Calculated properties

- orthorhombic CaMg$_{28}$PdCr$_2$O$_{32}$ in Fmm2: HSE06 (remark: the magnetic order is undecided) largest site-resolved magnetic moment 2.96 μ_B, saturation magnetic polarisation J$_s$ 0.11 T, energy advantage of parallel spin alignment over the best alternative arrangement -1 meV per magnetic atom
- double perovskite strontium copper tellurate: r²SCAN+U+rVV10 largest site-resolved magnetic moment 0.73 μ_B, saturation magnetic polarisation J$_s$ 0.00 T, energy advantage of parallel spin alignment over the best alternative arrangement -4 meV per magnetic atom; vs experimental value: ordered moment = 0.69 μB (tetragonal double perovskite, powder, for Cu, 1.5 K, neutron diffraction)
- Ce2Ir12Ge7 in P-6: r2SCAN (remark: the magnetic order is undecided) largest site-resolved magnetic moment 0.69 μ_B, saturation magnetic polarisation J$_s$ 0.02 T, magnitude of the spin polarization at the Fermi level 28 %, energy advantage of parallel spin alignment over the best alternative arrangement -23 meV per magnetic atom
- orthorhombic VNi$_5$Pt$_6$ in Cmmm: r2SCAN largest site-resolved magnetic moment 0.92 μ_B, saturation magnetic polarisation J$_s$ 0.33 T, magnitude of the spin polarization at the Fermi level 56 %
- Li3Ni2SbO6 in C2/m: r²SCAN+U largest site-resolved magnetic moment 1.69 μ_B, saturation magnetic polarisation J$_s$ 0.00 T, energy advantage of parallel spin alignment over the best alternative arrangement -2 meV per magnetic atom; vs experimental value: ordered moment = 1.62 μB (for Ni, low-temperature neutron powder diffraction)
- triclinic Mg$_2$MnSbO$_6$ in P1: r²SCAN+U largest site-resolved magnetic moment 3.35 μ_B, saturation magnetic polarisation J$_s$ 0.00 T, energy advantage of parallel spin alignment over the best alternative arrangement -2 meV per magnetic atom
- triclinic Ga$_7$WSi$_8$O$_{28}$ in P1: r2SCAN (remark: the magnetic order is undecided) largest site-resolved magnetic moment 1.26 μ_B, saturation magnetic polarisation J$_s$ 0.07 T, energy advantage of parallel spin alignment over the best alternative arrangement 0.0 meV per magnetic atom
- trigonal Sr$_4$Ru$_2$O$_9$ in P321: r2SCAN largest site-resolved magnetic moment 1.42 μ_B, saturation magnetic polarisation J$_s$ 0.00 T
- L10 CrPt: r2SCAN largest site-resolved magnetic moment 3.06 μ_B, saturation magnetic polarisation J$_s$ 0.00 T, magnitude of the spin polarization at the Fermi level 0.00 %, energy advantage of parallel spin alignment over the best alternative arrangement -429 meV per magnetic atom; vs experimental value: CrPt (CuAu (L1_0) type, P4/mmm): ordered moment = 2.24 μB (for Cr, 298 K, neutron diffraction)
- orthorhombic Cu$_3$GaO$_6$ in Cmmm: r2SCAN largest site-resolved magnetic moment 0.92 μ_B, saturation magnetic polarisation J$_s$ 0.00 T, energy advantage of parallel spin alignment over the best alternative arrangement -56.4 meV per magnetic atom
- rhombohedral Gd$_2$Ru$_3$Al in R$\bar{3}$m: r2SCAN largest site-resolved magnetic moment 7.25 μ_B, saturation magnetic polarisation J$_s$ 1.30 T, magnitude of the spin polarization at the Fermi level 10 %
- MoIn3Al8Sb12 in P1: r²SCAN+rVV10 (remark: the magnetic order is undecided) largest site-resolved magnetic moment 2.11 μ_B, saturation magnetic polarisation J$_s$ 0.05 T, energy advantage of parallel spin alignment over the best alternative arrangement -1 meV per magnetic atom
- monoclinic Y$_2$V$_3$O$_9$ in P2$_1$: r²SCAN+U largest site-resolved magnetic moment 0.82 μ_B, saturation magnetic polarisation J$_s$ 0.22 T, energy advantage of parallel spin alignment over the best alternative arrangement 2 meV per magnetic atom
- triclinic In$_7$NbSe$_{20}$ in P1: r²SCAN+rVV10 largest site-resolved magnetic moment 1.09 μ_B, saturation magnetic polarisation J$_s$ 0.00 T, energy advantage of parallel spin alignment over the best alternative arrangement -20 meV per magnetic atom
- monoclinic CoTi$_2$S$_4$ in C2/m: r2SCAN largest site-resolved magnetic moment 1.76 μ_B, saturation magnetic polarisation J$_s$ 0.00 T, magnitude of the spin polarization at the Fermi level 0.00 %, energy advantage of parallel spin alignment over the best alternative arrangement -26 meV per magnetic atom
- rhombohedral Co$_4$GaGe$_3$ in R3: OFR2 (remark: the magnetic order is undecided) largest site-resolved magnetic moment 0.37 μ_B, saturation magnetic polarisation J$_s$ 0.15 T, magnitude of the spin polarization at the Fermi level 76 %, energy advantage of parallel spin alignment over the best alternative arrangement 1 meV per magnetic atom
- orthorhombic SrCuO$_2$: r2SCAN largest site-resolved magnetic moment 0.50 μ_B, saturation magnetic polarisation J$_s$ 0.00 T, energy advantage of parallel spin alignment over the best alternative arrangement -87 meV per magnetic atom
- orthorhombic CrTaO$_4$ in Cmmm: r²SCAN+U largest site-resolved magnetic moment 2.45 μ_B, saturation magnetic polarisation J$_s$ 0.00 T, energy advantage of parallel spin alignment over the best alternative arrangement -6 meV per magnetic atom
- triclinic Y$_6$Bi$_{17}$RhO$_{36}$ in P1: r2SCAN (remark: the magnetic order is undecided) largest site-resolved magnetic moment 0.97 μ_B, saturation magnetic polarisation J$_s$ 0.02 T, energy advantage of parallel spin alignment over the best alternative arrangement 0.0 meV per magnetic atom
- monoclinic AgCr(SO$_4$)$_2$ in C2/m: r2SCAN largest site-resolved magnetic moment 2.40 μ_B, saturation magnetic polarisation J$_s$ 0.00 T, energy advantage of parallel spin alignment over the best alternative arrangement -4 meV per magnetic atom
- monoclinic Ca$_2$TiWO$_6$ in P2$_1$/c: r²SCAN+U+rVV10 largest site-resolved magnetic moment 0.84 μ_B, saturation magnetic polarisation J$_s$ 0.00 T, energy advantage of parallel spin alignment over the best alternative arrangement -15 meV per magnetic atom
- orthorhombic Fe$_3$GaAl$_2$ in Pmmm: r2SCAN largest site-resolved magnetic moment 2.30 μ_B, saturation magnetic polarisation J$_s$ 0.00 T, magnitude of the spin polarization at the Fermi level 0.00 %
- triclinic Mn$_2$VSbO$_6$ in P1: r²SCAN+U largest site-resolved magnetic moment 4.17 μ_B, saturation magnetic polarisation J$_s$ 0.20 T
- triclinic LiV$_4$O$_{10}$ in P$\bar{1}$: r²SCAN+U (remark: the magnetic order is undecided) largest site-resolved magnetic moment 0.60 μ_B, saturation magnetic polarisation J$_s$ 0.06 T, energy advantage of parallel spin alignment over the best alternative arrangement 0.0 meV per magnetic atom